Computed values

formula  symmetry  functional  V/N [Å³ per atom]  expt.
rhombohedral Na2AgSbI6  R3, #146  r²SCAN+rVV10  36.2  -
tetragonal MgIn4Sn5  P4/mmm, #123  r2SCAN  26.2  -
orthorhombic Rb2PtTeSe  Imm2, #44  r²SCAN+rVV10  31.5  -
monoclinic AuTeI  P21/c, #14  r²SCAN+rVV10  32.8  volume 32.36 Å³/atom (diffraction)
monoclinic C14H9F5N2O2  P21, #4  r²SCAN+rVV10  9.7  -
orthorhombic ZnFe(O2)F5  Imma, #74  r²SCAN+U  13.6  -
VBr2  P-3m1  r²SCAN+U+rVV10  25.6  -
monoclinic KNaTlCl3  P21/m, #11  r²SCAN+rVV10  31.7  -
K2MgCdAs2  P-4m2  r²SCAN+rVV10  26.6  -
TlGeSbSe3  P21/m  r²SCAN+rVV10  27.4  -
monoclinic (NH4)2Mn3(P2O7)2·2H2O  P21/c, #14  r²SCAN+U+rVV10  9.7  volume 9.97 Å³/atom (293 K, diffraction)
tetragonal Sr5Bi3O  I4/mcm, #140  r²SCAN+rVV10  33.1  -
La2Pd3Ga4Al  P-4m2  r2SCAN  19.8  -
tetragonal TaSi2  I4/mmm, #139  r2SCAN  14.5  TaSi2 (P6422): volume 14.47 Å³/atom (diffraction)
KNO3 phase IV  Pnma, #62  r2SCAN  14.0  volume 15.96 Å³/atom (298 K, diffraction)
PrHf3F15  R3m  r2SCAN  14.1  -
orthorhombic Hf2ZrNiPt2Al3  Amm2, #38  r2SCAN  16.9  -
YSc2AlN  P4/mmm  r2SCAN  18.6  -
Rb3Cu2F7  I4/mmm  r2SCAN  15.3  -
triclinic C14H13BrN2OS  P-1, #2  r²SCAN+rVV10  10.5  -
orthorhombic LaPtAgAl5  Imm2, #44  r2SCAN  19.0  -
NaZn13-type BaCu13  -  r2SCAN  13.9  -
tetragonal Fr2NaI  P4/mmm, #123  r²SCAN+rVV10  59.5  -
orthorhombic Sm3Rh  Pnma, #62  r2SCAN  28.5  -
Pa2SeBr8  C2/m  r²SCAN+rVV10  39.9  -
tetragonal LiSr2NTe  P4/mmm, #123  r2SCAN  23.8  -
monoclinic Ti4NbCo  C2/m, #12  r2SCAN  16.0  -
monoclinic C5H5ClN2  P21/c, #14  r²SCAN+rVV10  10.7  volume 11.51 Å³/atom (296 K, diffraction)
Rb4GeWSe6  P1  r²SCAN+rVV10  33.9  -
orthorhombic NaBa2Cu3O6  Fmmm, #69  r2SCAN  14.4  volume 14.46 Å³/atom (diffraction)
monoclinic Y5Se  Cm, #8  r2SCAN  30.6  -
tetragonal YSc2Ir3  P4/mmm, #123  r2SCAN  17.6  -